First-principles data

Experimentally, AgAlSe2 (I-42d) has a band gap of 2.55 eV (chalcopyrite). B3PW91 gives chalcopyrite silver aluminum selenide (I-42d) a computed minimum direct band gap of 2.464 eV. PBEsol gives PtIn2 (Fm-3m) (+1.5% uniaxial strain along [110]) (remark: without LO-TO splitting) a top zone-centre optical mode of 141 1/cm. CAM-B3LYP predicts that cadmium germanium nitride (I-42d) has an atomic volume of 13.0 Å3/atom. r2SCAN gives spinel zinc rhodium oxide (remark: without LO-TO splitting) a top zone-centre optical mode of 620 1/cm. r2SCAN gives CsRbGeBr3Cl (I4mm) an electron effective mass of 0.20 mₑ. SevenNet-0+D3(BJ) (machine-learned potential) predicts that LuSeCl (F-43m) has an atomic volume of 23.5 Å3/atom. Experimentally, unstrained MgTe (phase not stated) has a band gap of 3.49 eV. HISS+SOC gives NiAs-type magnesium telluride (under biaxial strain of -3% in the (11-20) plane) a computed band gap of 1.47 eV. PBEsol gives BaLaCu2Sn2 (P-3m1) a D(E) averaged from about 0.2 eV below to about 0.2 eV above EF of 0.451 states/eV per atom, a G_VRH of 28.37 GPa, a VRH-averaged elastic modulus E of 72.25 GPa, an elastic stiffness coefficient c11 of 113.7 GPa, an elastic stiffness coefficient c12 of 23.62 GPa and an elastic stiffness coefficient c13 of 40.50 GPa. rigid-ion Morse (force field) predicts that CuAlSn2O6 (R3) (8 GPa) has an atomic volume of 9.9 Å3/atom. HSE06 predicts that Pt3AuAl8 (Pm-3m) has an E_f of -0.88 eV/atom. PBEsol predicts that CSi3 (Pmn21) has an atomic volume of 14.3 Å3/atom. r2SCAN+SOC predicts that AgGeSb (P63mc) (on the lattice of NaGeSb) has a D(E) averaged from about 0.2 eV below to about 0.2 eV above EF of 0.261 states/eV per atom. r2SCAN predicts that NiMoO3 (R-3) (under biaxial strain of +1% in the (0001) plane) has an a-axis lattice constant of 4.914 angstrom, a c-axis length of 14.74 angstrom, a theoretical density of 6.550 g/cm³, an avg. NN distance rNN of 1.968 angstrom, a shortest bond length from Ni to its first coordination sphere of 1.960 angstrom and a longest Ni bond length in the first coordination shell of 2.124 angstrom. PBEsol predicts that AcBr2I (Cmcm) (+3% axial strain in the [010] direction) has an atomic volume of 33.4 Å3/atom. AM05 gives ordered Si0.125Ge0.875 (P3m1) (remark: doubtful: it includes the strain energy of another functional's geometry) an E_f of 0.02 eV/atom. HLE17 predicts that ordered Mg0.6Zn0.4Se (I-4m2) has an electron effective mass of 0.23 mₑ. MACE-MPA-0 (machine-learned potential) gives ordered KNa0.5Li0.5ZnO2 (Cm) an atomic volume of 15.1 Å3/atom. r2SCAN gives Ba2BiTaO6 (C2/m) (+2% uniaxial strain along [001]) an atomic volume of 15.9 Å3/atom. PBEsol predicts that Bi2O2S (Pnnm) (+1% uniaxial strain along [001], other dimensions held) has a computed band gap of 0.73 eV. r2SCAN gives CaMgS2 (P4/mmm) an atomic volume of 20.6 Å3/atom. MACE-MPA-0 (machine-learned potential) gives ordered Ba0.5Ca0.5CuAs0.5P0.5 (C2/m) a K0 of 57 GPa. SOGGA gives CoCrO3 (R-3) an atomic volume of 8.8 Å3/atom. Experimentally, InBi (P4/nmm) has a volume of 29.88 Å³/atom (diffraction). MACE-MPA-0 (machine-learned potential) predicts that InBi (I4/m) has an atomic volume of 31.3 Å3/atom. HSE03 predicts that AgCu2AsTe4 (I-42m) has an atomic volume of 28.3 Å3/atom.